YZr2TaO8 (P2/c); HSE06; volume per atom 11.8 Å^3/atom
cubic Rh2TiGa (Fm-3m, no. 225); r2SCAN; volume per atom 14.1 Å^3/atom
CaSnS3 (R-3); r2SCAN+rVV10; volume per atom 23.7 Å^3/atom
monoclinic LiAlI4 (Pc, no. 7); r2SCAN+rVV10; volume per atom 38.2 Å^3/atom
cubic K2TeCl6; r2SCAN+rVV10; volume per atom 28.1 Å^3/atom [experiment: volume 28.96 Å³/atom (diffraction)]
CaScNi2As2 (P63/mmc); r2SCAN; volume per atom 17.1 Å^3/atom
monoclinic Lu5YCu4 (Cm, no. 8); r2SCAN; volume per atom 22.1 Å^3/atom
orthorhombic Cs2LiTaS4 (Fddd, no. 70); HSE06; volume per atom 33.6 Å^3/atom